Calculated properties

Task: estimate the HSE06@PBE result for WMoO₆ (#99).
Answer: theoretical band gap 1.81 eV

Q: What does PBEsol+D3 give for zinc tin trioxide (#155) (+1% biaxial strain in the (0001) plane)?
A: The theoretical band gap is 0.90 eV.
As measured, unstrained ZnSnO3 (R-3) has an optical gap of 3.7 eV (at an unstated temperature, by optical absorption).

Q: What does PBE0@PBE give for A-type yttrium(III) oxide (#164)?
A: The theoretical band gap is 6.76 eV.
As measured, Y2O3 (cubic, Ia-3) has a band gap of 5.6 eV.

Q: What does DFT (PBEsol) give for Cd₂AsF (#160) (at 2 GPa)?
A: The theoretical band gap is 0.00 eV.

Task: estimate the GFN1-xTB (tight binding) result for B₃NP₂ (#156).
Answer: theoretical band gap 0.37 eV

Q: What does DFT-LDA give for anatase titania (#141) (-2% uniaxial strain along [001])?
A: The theoretical band gap is 1.94 eV.
Experimentally, unstrained TiO2 (anatase, I41/amd) has a band gap of 3.2 eV (bulk).

Q: What does HSE06@PBE give for Na2SrSnO4 (P-6m2) (-1.6% uniaxial strain along [0001])?
A: The theoretical band gap is 1.65 eV.

Q: What does r2SCAN meta-GGA give for WMoS4 (P-6m2) (-3% biaxial strain in the (0001) plane)?
A: The theoretical band gap is 1.01 eV.
Experiment gives unstrained WMoS4 (alloy, P63/mmc) a band gap of 1.4 eV (photoluminescence at ambient conditions).

Q: What does HSE06@PBE give for Na₂Mg₂CS (#99) (+1.5% biaxial strain in the (001) plane)?
A: The theoretical band gap is 1.24 eV.

Q: What does rVV10 give for InAuS (#28)?
A: The theoretical band gap is 0.00 eV.

Q: What does HSE06 hybrid DFT give for LaSnAlTiO₆ (#216) (-1.2% uniaxial strain along [001])?
A: The theoretical band gap is 2.97 eV.

Q: What does optB88-vdW give for Cu₄AuAgSn₄ (#6)?
A: The theoretical band gap is 0.00 eV.

Q: What does DFT (PBE) give for ZrMoSTe₃ (#156)?
A: The theoretical band gap is 0.00 eV.

Q: What does HSE06@PBE give for rock-salt CsCl (Fm-3m)?
A: The theoretical band gap is 6.27 eV.
In the lab, CsCl (CsCl type, Pm-3m) shows a band gap of 8.3 eV (mostly low-temperature values).

Q: What does HSE06+D3(BJ) give for Ag2H2OSe (Pm) (+1.5% shear strain between [010] and [100]) (remark: doubtful: the step to a band edge, which was taken from another method's bands, may not hold here)?
A: The theoretical band gap is 0.52 eV.

Q: What does DFT (PBEsol) give for HfTaMoC₃ (#164) (P-3m1 order with 0% unlike pairs)?
A: The theoretical band gap is 0.00 eV.

Q: What does GW (G0W0@PBE) give for CsNaF₂ (#123)?
A: The theoretical band gap is 7.14 eV.

Task: estimate the GW (G0W0@PBEsol) result for zirconium titanate (#119) (+1% uniaxial strain along [110]).
Answer: theoretical band gap 3.88 eV
When unstrained ZrTiO4 (alloy, Pbcn) is measured, the band gap is 3.65 eV (diffuse reflectance at room temperature).

Task: estimate the PBE0@PBE result for Ga₂AlN₃ (#186).
Answer: theoretical band gap 4.51 eV
Experimentally, Ga2AlN3 (alloy, P63mc) has a band gap of 4.09 eV (film, photoluminescence peak).

Task: estimate the HSEsol result for HfTiS₄ (#119) (+1.5% biaxial strain in the (100) plane, other dimensions held).
Answer: theoretical band gap 0.56 eV

Task: estimate the HSE06 hybrid DFT result for germanium(II) fluoride (#19).
Answer: theoretical band gap 5.23 eV

Q: What does PBE+SOC give for calcia?
A: The theoretical band gap is 3.64 eV.
In the lab, CaO (Fm-3m) shows a band gap of 6.9 eV (rocksalt).

Task: estimate the DFT-LDA result for HgZnTe₂ (#166) (on the lattice of PbZnTe2).
Answer: theoretical band gap 0.00 eV

Task: estimate the HSE06 hybrid DFT result for herzenbergite (tin(II) sulfide) (+1% uniaxial strain along [001]).
Answer: theoretical band gap 1.24 eV
Measurements on unstrained SnS (orthorhombic, Pnma) find a band gap of 1.11 eV (single crystal, 77 K, indirect, optical absorption).